harmonic phonons (r2SCAN+U, with PBEsol+U's Born charges) run on alpha-Fe2O3 (R-3c) finished: lowest optical phonon at Γ (negative if imaginary) by r2SCAN+U = 174 cm⁻¹, highest phonon at Γ without the LO shift by r2SCAN+U = 661 cm⁻¹, lowest phonon among the waves that double the cell (negative if imaginary) by r2SCAN+U = 123 cm⁻¹, most imaginary phonon (negative, or 0 if there is none) by r2SCAN+U = 0 cm⁻¹, top of the phonon spectrum by r2SCAN+U = 668 cm⁻¹, mean phonon frequency by r2SCAN+U = 363 cm⁻¹; vs experiment: highest zone-centre phonon 610 cm⁻¹ (corundum-type alpha, powder, Raman spectroscopy)
r²SCAN run on TaMoTe (P4/nmm, #129) finished: spin polarisation of the current, negative for the minority spin = 0.0 %, lowest plasma frequency of any direction = 0.82 eV, highest plasma frequency of any direction = 4.56 eV, resistivity times mean free path = 18.8 10⁻¹⁶ Ω m², resistivity times mean free path, along the best axis = 12.9 10⁻¹⁶ Ω m², resistivity times mean free path, along the worst axis = 250.9 10⁻¹⁶ Ω m²
r2SCAN+rVV10 run on BaBiSb (P2₁/m, #11) finished: plasmonic quality −ε1/ε2 at 633 nm = 0.00, reflectance at 633 nm = 47 %, transmittance of daylight through a film 10 nm thick = 25 %, contrast of the reflectance between polarisations at 633 nm = 16 points
r²SCAN run on monoclinic hafnium oxide finished: density = 10.10 g/cm³, energy above competing phases = -389 meV/atom, cohesive energy = 7.82 eV/atom; vs experiment: density 10.108 g/cm³ (monoclinic, baddeleyite type, 298 K, X-ray density), cohesive energy 7.81 eV per atom (monoclinic, atomization enthalpy at 298 K, thermochemical cycle)